First-principles data

| crystal | symmetry | system | theory | remark | result | lab value |
|---|---|---|---|---|---|---|
| Sn2HfS6 | P-3m1 | - | GLLB-SC | - | calculated band gap E_g 2.3 eV | - |
| Al2NP | P3m1 | +2.4% strain along the [1-100] axis, no transverse cell relaxation | GGA-PBE | - | mean nearest-neighbour (NN) spacing 2.044 Å; smallest first-neighbour distance of phosphorus 2.273 Å; maximum first-shell bond length around phosphorus 2.384 Å | - |
| NiSi | Fm-3m | - | GGA-PBE | - | E_f 0.0 eV per atom | NiSi (Pnma): formation enthalpy -20.5 kcal/mol (298 K) |
| cubic calcium titanium oxide | Pm-3m | P = 2.5 GPa | BLYP | - | atomic volume 12 Å³/atom | CaTiO3 (Pnma) at ambient pressure: volume 11.17 Å³/atom (298 K, diffraction) |
| Zn3SeTe2 | I-4m2 | - | MACE-MPA-0 (machine-learned potential) | - | lowest ω_opt(Γ) (< 0 if imaginary) 49.06 cm-1 | - |
| MoRe | P3m1 | - | GGA-PBE | - | unit-cell edge length a 2.775 Å; cell length c 9.274 Å; crystallographic density D_x 15.15 g/cm3; mean nearest-neighbour (NN) spacing 2.743 Å; smallest first-neighbour distance of molybdenum 2.775 Å; maximum first-shell bond length around molybdenum 2.907 Å | - |
| In4PSb3 | P3m1 | +0.8% biaxial strain parallel to (0001) | LDA | - | density of electronic states g(E) within roughly 0.2 eV on either side of the Fermi level 0.062 states/eV per atom | - |
| ZrTiGe2 | Cmmm | - | GGA-PBE | without LO-TO splitting | maximum zone-center phonon frequency (no LO-TO splitting) 262 cm-1 | - |